Calculated properties

B-V2O5 [C2/c], +3% biaxial strain in the (010) plane
functional: PBEsol
remark: without LO-TO splitting
ω_max(Γ): 935 cm-1
observed: unstrained V2O5 (layered V2O5 (PDF 41-1426), Pmmn): highest zone-centre phonon 996 cm⁻¹ (powder, operando Raman spectroscopy)

Ag4Al [Immm]
functional: r2SCAN
remark: without LO-TO splitting
ω_max(Γ): 210 cm-1

AuZn5 [P-62m], at a pressure of 10 GPa
functional: r2SCAN
remark: without LO-TO splitting
ω_max(Γ): 241 cm-1

TiRhCu [C2/c]
functional: HSE06
remark: without LO-TO splitting
ω_max(Γ): 282 cm-1

CaPtSiGe2 [I4mm], +2.4% isotropic strain within the (110) plane
functional: LDA
remark: without LO-TO splitting
ω_max(Γ): 380 cm-1

HfTaNbC3 [Imm2], -1.5% uniaxial strain along [100], other dimensions held
functional: SevenNet-0 (machine-learned potential)
remark: without LO-TO splitting
ω_max(Γ): 588 cm-1

Ca2Pd4SiGeSb2 [Amm2]
functional: PBEsol
remark: without LO-TO splitting
ω_max(Γ): 316 cm-1

SnPt2Se6 [C2/m]
functional: r2SCAN+rVV10
remark: without LO-TO splitting
ω_max(Γ): 238 cm-1

Zr2CrN [R-3m]
functional: r2SCAN
remark: without LO-TO splitting
ω_max(Γ): 490 cm-1

CsNaLiTaS4 [I-4], at a pressure of 2 GPa
functional: r2SCAN
remark: without LO-TO splitting
ω_max(Γ): 444 cm-1

YRu2Cu2C [P4/mmm]
functional: PBEsol
remark: without LO-TO splitting
ω_max(Γ): 519 cm-1

γ′-trinickel aluminide [Pm-3m]
functional: SOGGA
remark: without LO-TO splitting
ω_max(Γ): 353 cm-1

CaYPt2 [P4/mmm], -1.5% strain applied along the [001] axis
functional: HSE06
remark: without LO-TO splitting
ω_max(Γ): 236 cm-1

Zr2PdSb3 [P-4m2]
functional: PBEsol
remark: without LO-TO splitting
ω_max(Γ): 197 cm-1

AgZn2AlTe4 [I-42m]
functional: r2SCAN
remark: without LO-TO splitting
ω_max(Γ): 311 cm-1

Fr2PdH6 [Fm-3m], at a pressure of 4 GPa
functional: r2SCAN
remark: without LO-TO splitting
ω_max(Γ): 2004 cm-1

GaAl3N2P2 [P3m1], +4.5% isotropic strain within the (0001) plane
functional: PBEsol
remark: without LO-TO splitting
ω_max(Γ): 673 cm-1

CsRbZnS [F-43m]
functional: r2SCAN
remark: without LO-TO splitting
ω_max(Γ): 108 cm-1

YZr2N3 [I4/mmm], (001) in-plane biaxial strain of +1%, no out-of-plane cell relaxation
functional: r2SCAN
remark: without LO-TO splitting
ω_max(Γ): 497 cm-1

Al5PBi2Sb2 [R3m]
functional: PBEsol
remark: without LO-TO splitting
ω_max(Γ): 408 cm-1

CoNi4 [Immm]
functional: MACE-MPA-0 (machine-learned potential)
remark: without LO-TO splitting
ω_max(Γ): 251 cm-1

CdB2GeO6 [R-3]
functional: AM05
remark: without LO-TO splitting
ω_max(Γ): 1247 cm-1

Nb4Mn [I4/m], +2% isotropic strain within the (001) plane
functional: HSE06
remark: without LO-TO splitting
ω_max(Γ): 241 cm-1

GdTeSe2O [P4/nmm], +3.6% shear strain between [100] and [001]
functional: PBEsol
remark: without LO-TO splitting
ω_max(Γ): 442 cm-1

Mg4SnSe5 [Immm]
functional: r2SCAN
remark: without LO-TO splitting
ω_max(Γ): 283 cm-1

Mg2CdZn2O5 [R3m]
functional: r2SCAN
remark: without LO-TO splitting
ω_max(Γ): 629 cm-1

RbMgBi [P4/nmm], -2.25% isotropic strain within the (110) plane
functional: PET-OMat-S (machine-learned potential)
remark: without LO-TO splitting
ω_max(Γ): 233 cm-1

Pb4SiGe3 [P3m1], keeping the Sn4SiGe3 lattice
functional: r2SCAN
remark: without LO-TO splitting
ω_max(Γ): 376 cm-1

PtAg [Pm-3m]
functional: r2SCAN
remark: without LO-TO splitting
ω_max(Γ): 172 cm-1

alpha-Ta2C [P-3m1], +1.6% biaxial strain in the (11-20) plane
functional: PBEsol
remark: without LO-TO splitting
ω_max(Γ): 667 cm-1

Ba2CuNiO4 [C2/m], -1% isotropic strain within the (001) plane
functional: r2SCAN
remark: without LO-TO splitting
ω_max(Γ): 579 cm-1

TiPt2Ni [P4/mmm], on the lattice of ZrPt2Ni
functional: PBEsol
remark: without LO-TO splitting
ω_max(Γ): 171 cm-1